Calculated properties

YNiB2 [Cmcm]; r2SCAN; energy of formation -0.51 eV per atom
double perovskite Mn2CrSbO6; r2SCAN+U; energy of formation -2.00 eV per atom
TlSn2F5 [P3]; r2SCAN; volume 19.7 Å³ per atom
ThScSi [P4/nmm]; r2SCAN; energy of formation -0.63 eV per atom
monoclinic ZnMnCrO4 [#15]; r2SCAN+U; net moment 0.00 μB per atom
monoclinic Ti5Sn2S12 [#12]; r2SCAN+rVV10; net moment 0.00 μB per atom
hexagonal Mg4OF6 [#186]; r2SCAN+rVV10; energy of formation -3.53 eV per atom
rhombohedral KErO2 [#166]; r2SCAN; energy of formation -3.08 eV per atom
cubic boron phosphide [#220]; HSE06; energy of formation -0.01 eV per atom [expt.: BP (phase not stated): formation enthalpy = -27.6 kcal/mol (298 K, crystalline, fluorine bomb calorimetry)]
tetragonal CsMo2I2Br5 [#141]; r2SCAN+U+rVV10; lead of parallel spins over the best other order -18 meV per magnetic atom
cubic BaAu [#221]; PBE; net moment 0.00 μB per atom
tetragonal Sr2CuFeN2 [#136]; r2SCAN; spin polarisation of a current along its best direction 0.0 %; largest altermagnetic splitting 0.00 eV; mean altermagnetic splitting 0.000 eV; lead of the best altermagnetic order over the best other -23.4 meV per magnetic atom
Rb3TaTe5 [P63/m]; r2SCAN; energy of formation -0.85 eV per atom
CrSnOsO6 [P42nm]; r2SCAN+U; largest atomic moment 2.39 μB; magnetisation 0.00 T; lead of parallel spins over the best other order -45 meV per magnetic atom
orthorhombic Cs2VBr4 [#74]; r2SCAN+U; net moment 0.00 μB per atom
rhombohedral GdPd2Cd6 [#148]; PBE; density 9.07 g/cm³; energy above competing phases 138 meV/atom; cohesive energy 1.96 eV/atom; states at Fermi level 0.50 per eV per atom
NaAgO [P42/ncm]; HSE06; theoretical band gap 2.03 eV
GeSiF8 [P-421m]; r2SCAN+D4; energy of formation -2.97 eV per atom
hexagonal KNi5 [#191]; r2SCAN; energy of formation 0.43 eV per atom
vacancy-ordered double perovskite rubidium hexabromotellurate; r2SCAN; net moment 0.00 μB per atom
monoclinic La2Lu4O9 [#12]; HSE06; theoretical band gap 5.28 eV
monoclinic K3CuCl5 [#15]; r2SCAN+rVV10; volume 26.0 Å³ per atom
monoclinic Fe2TeO5 [#4]; r2SCAN+rVV10; density 5.47 g/cm³; energy above competing phases 119 meV/atom; cohesive energy 4.71 eV/atom
CeVB4 [Cmmm]; r2SCAN; density 6.18 g/cm³; energy above competing phases 9 meV/atom; cohesive energy 6.28 eV/atom; states at Fermi level 0.28 per eV per atom
orthorhombic Cs2CuInCl6 [#44]; r2SCAN+rVV10; volume 27.1 Å³ per atom
cubic Mg2RuH6 [#225]; the RPA on formation and cohesion (on PBE's orbitals); formation energy by the RPA -0.33 eV per atom; cohesive energy by the RPA 2.92 eV per atom
hexagonal Ta2VNi3 [#194]; r2SCAN; largest atomic moment 0.28 μB; magnetisation 0.15 T; size of the spin polarisation at Fermi level 27 %; lead of parallel spins over the best other order 5 meV per magnetic atom
Ca9Ge [I4/mmm]; r2SCAN; largest atomic moment 0.09 μB; magnetisation 0.06 T; size of the spin polarisation at Fermi level 30 %; lead of parallel spins over the best other order 11.3 meV per magnetic atom
orthorhombic germanium monosulfide [#62]; r2SCAN+D4; volume 21.3 Å³ per atom [expt.: volume = 20.54 Å³/atom (diffraction)]
trigonal LiCAF [#149]; r2SCANh; theoretical least direct gap 10.04 eV; density 3.02 g/cm³; energy above competing phases -19 meV/atom [expt.: LiCaAlF6 (P-31c): optical gap = 10.7 eV (optical absorption edge); LiCaAlF6 (trigonal, P-31c): density = 2.99 g/cm³ (300 K)]
monoclinic Sr2CoSbO6 [#12]; r2SCAN+U; net moment 0.00 μB per atom
tetragonal Rb2CrGeCl6 [#139]; r2SCAN+U+rVV10; volume 26.4 Å³ per atom